{"formula": "γ-Ni2SiO4", "case": "temperature: 300", "xc": "r2SCAN+U", "four-phonon scattering fraction for heat-carrying modes at 300 K from the Boltzmann transport equation with r2SCAN+U [%]": 3.0, "Λ50 (r2SCAN+U phonon BTE, 300 K) [nm]": 128.1, "enhancement of lattice thermal conductivity by isotopic purification at 300 K (r2SCAN+U) [%]": 2.7}
{"formula": "Sc4Si7", "sg": "P-6m2", "xc": "r2SCAN meta-GGA", "principal plasma energy ratio ħω_p,mid/ħω_p,max": 1, "solar absorptance of a flat surface [%]": 38, "light transmittance τv of a layer of thickness 10 nm under daylight illumination [%]": 18, "plasmonic FOM (−Re ε/Im ε) at 633 nm": 0.09, "optical reflectance for 633 nm light [%]": 60, "polarization contrast in reflectance at 633 nm [points]": 7}
{"formula": "K2PbUO6", "sg": "Fm-3m", "case": "temperature: 900, bands: hse06, carriers: electrons, doping: 19", "xc": "AMSET without the carriers' screening of phonons (r2SCAN's bands fitted to HSE06's, with spin-orbit coupling)", "Seebeck coefficient calculated with AMSET at 900 K and an electron concentration of 10¹⁹ cm⁻³ [uV/K]": -596, "(S²σ)_max (n-type, T = 900 K, AMSET) [μW/(cm K²)]": 2.3, "maximum n-type power factor along the best axis at 900 K (AMSET) [μW/(cm K²)]": 2.3, "n-type power factor anisotropy at 900 K (AMSET, best-axis peak over worst-axis value at the same doping)": 1.0, "maximum n-type thermoelectric figure of merit at 900 K for an assumed κL": 0.20}
{"formula": "ZrCuAl4", "sg": "I4/mmm", "xc": "r2SCAN meta-GGA", "atomic volume [Å3/atom]": 15.7}
{"formula": "La4InO3", "sg": "P6_3/mmc", "xc": "r2SCAN meta-GGA", "atomic volume [Å3/atom]": 21.1}
{"formula": "(21-30) MgCdInAsSe2 surface", "sg": "P6_3mc", "xc": "r2SCAN meta-GGA", "surface energy per unit area [J/m^2]": 0.45}
{"formula": "Lu2ZrO5", "sg": "Cmc21", "xc": "r2SCAN0, of the electrons alone, at long wavelengths", "birefringence": 0.043, "index of refraction (n)": 1.833}
{"formula": "ScTc2SiC", "sg": "Cmcm", "xc": "r2SCAN meta-GGA", "density [g/cm3]": 6.67, "cohesive energy Ec [eV/atom]": 6.30, "density of states at the Fermi energy [per eV per atom]": 0.581}
{"formula": "delafossite CuFeO2", "xc": "r2SCAN+U", "K0 [GPa]": 161, "experimental value": "bulk modulus = 156 GPa (3-layer polytype, powder, high-pressure XRD to 10 GPa)"}
{"formula": "NaTl2AgMo9Se11", "sg": "Cc", "case": "temperature: 300", "xc": "r2SCAN meta-GGA", "largest principal value of the r2SCAN BTE lattice thermal conductivity tensor at 300 K [W/(m·K)]": 0.33, "isotopically pure average lattice thermal conductivity at 300 K (r2SCAN, BTE) [W/(m·K)]": 0.30, "four-phonon contribution to the total scattering rate of heat-carrying phonons at 300 K (BTE, r2SCAN) [%]": 19.7, "phonon mean free path at 50% cumulative lattice thermal conductivity at 300 K (BTE, r2SCAN) [nm]": 2.3, "r2SCAN-BTE κl ∥ a at 300 K [W/(m·K)]": 0.28, "b-axis lattice thermal conductivity at 300 K from the Boltzmann transport equation with r2SCAN [W/(m·K)]": 0.27}
{"formula": "stishovite (SiO2)", "sg": "P42/mnm", "xc": "r2SCAN meta-GGA", "density [g/cm3]": 4.27, "decomposition energy (negative if stable) [meV atom⁻¹]": 143, "cohesive energy Ec [eV/atom]": 6.33, "experimental value": "density = 4.28 g/cm³ (stishovite, ambient conditions), cohesive energy = 1809.7 kJ/mol (stishovite, 298 K, enthalpy of atomisation from thermochemical data)"}
{"formula": "wolframite-type InVO4", "xc": "r2SCAN with independent particles and G0W0's gap, at long wavelengths", "long-wavelength birefringence in the independent-particle approximation": 0.193, "independent-particle refractive index in the long-wavelength limit": 2.40}
{"formula": "Sc2IrPt", "sg": "P4/mmm", "xc": "r2SCAN meta-GGA", "density [g/cm3]": 11.57, "decomposition energy (negative if stable) [meV atom⁻¹]": 13, "cohesive energy Ec [eV/atom]": 6.42, "density of states at the Fermi energy [per eV per atom]": 0.41}
{"formula": "CsLiGaF5", "sg": "C2/c", "xc": "r2SCAN+rVV10", "heat of formation [eV/atom]": -3.09}
{"formula": "Sc3Re2Ge3", "sg": "P63/mcm", "xc": "r2SCAN meta-GGA", "computed Eg [eV]": 0.00}
{"formula": "Sc2Ge2O7", "sg": "Fd-3m", "xc": "r2SCAN+rVV10", "computed Eg [eV]": 4.27}
{"formula": "K2OsO2F4", "sg": "I4/mmm", "xc": "HSE06 hybrid DFT", "computed min. direct gap [eV]": 3.13}
{"formula": "Tl4Al3Ge3O12F", "sg": "P-43n", "xc": "r2SCAN meta-GGA", "K0 [GPa]": 64}
{"formula": "Co3Ni4Zn", "sg": "I4/mmm", "xc": "r2SCAN meta-GGA", "heat of formation [eV/atom]": -0.02}
{"formula": "Zn2SnSiN4", "sg": "Pmn2_1", "xc": "r2SCAN meta-GGA", "heat of formation [eV/atom]": -0.51}
{"formula": "HfSn2S6", "sg": "P-31m", "xc": "HSE06+D3", "atomic volume [Å3/atom]": 21.9}
{"formula": "Nb2FeCo3Sb3", "sg": "Imm2", "xc": "r2SCAN meta-GGA", "K0 [GPa]": 156}
{"formula": "ScTi3C4", "sg": "Pm-3m", "xc": "r2SCAN meta-GGA", "ρ(300 K) [μΩ·cm]": 10.1}
{"formula": "LiY3MgAs4", "sg": "R3m", "case": "temperature: 300", "xc": "Boltzmann equation in r2SCAN+rVV10", "r²SCAN+rVV10 κl,avg at T = 300 K [W/(m·K)]": 11.1, "lattice contribution to the thermal conductivity along the least conducting axis at 300 K, calculated by solving the BTE with the r²SCAN functional [W/(m·K)]": 8.87, "max/min LTC anisotropy at 300 K (DFT-r2SCAN + BTE)": 1.37, "mean relative phonon linewidth at 300 K (BTE, r2SCAN) [%]": 0.63, "relative coherence contribution to the lattice thermal conductivity at 300 K (BTE, r2SCAN) [%]": 0.99}